Simulation summary

With HSE06@PBE, we obtain for the (010) surface of Ge5Si in Imm2 (12.1 Å film, hydrogen-capped) a calculated E_gap of 1.2 eV.

With SCAN, we obtain for BiSbTe3 in No. 10 (remark: doubtful: the gap is so narrow that the bands may be crossed or inverted) a calculated E_gap of 0.0 eV.

Calculations on HfGeO4 in Cmmm with HSE06@PBE yield a calculated E_gap of 3.2 eV.

With HSEsol, we obtain for a sheet of Ga2TeSe a calculated E_gap of 1.9 eV.

As measured, bulk ZrTiO4 (alloy, Pbcn) has a band gap of 3.65 eV (diffuse reflectance at room temperature). With HSE06 hybrid DFT, we obtain for the (100) facet of zirconium titanate in No. 119 (9.7 Å film) a calculated E_gap of 3.9 eV.

Calculations on MgZnGe2Te6 in Pm with HSE06 hybrid DFT (remark: doubtful: the step to a band edge, which was taken from another method's bands, may not hold here) yield a calculated E_gap of 0.5 eV.

With GGA-PBE, we obtain for Au3Na in No. 225 a calculated E_gap of 0.0 eV.

Calculations on Zn4CdTe5 in No. 8 with HSE06 hybrid DFT yield a calculated E_gap of 1.9 eV.